barium magnesium carbonate (R-3c) / HSE06 / computed band gap: 6.28 eV
Cs2PaF7 (cesium protactinium fluoride) (C2/c) / HSE06 / computed band gap: 6.28 eV
B2SeS (R-3m) / HSE06 / computed band gap: 2.81 eV
yttrium ruthenate pyrochlore / HSE06 / computed band gap: 1.58 eV
CsSnBrCl2 (P4/mmm) / r2SCAN+rVV10 / computed band gap: 0.53 eV; vs experimental value: CsSnBrCl2 (alloy, Pm-3m): band gap 2.42 eV (diffuse reflectance)
NaAgP2S6 (F222) / HSE06 / computed band gap: 2.76 eV
BaAgP (P63/mmc) / DD-RSH-CAM with spin-orbit coupling / computed band gap: 0.78 eV
MgCuAs (magnesium copper arsenide) (Cmmm) / r2SCAN / computed band gap: 0.00 eV
Sr2LuTaO6 (strontium lutetium tantalum oxide) (Fm-3m) / HSE06 / computed band gap: 5.11 eV
Ra2SbBr (Fm-3m) / HSEsol / computed band gap: 1.64 eV
EuB2OF6 (P-1) / r2SCAN+rVV10 / computed band gap: 2.22 eV
ReTeCl (P-1) / r2SCAN+rVV10 / computed band gap: 1.09 eV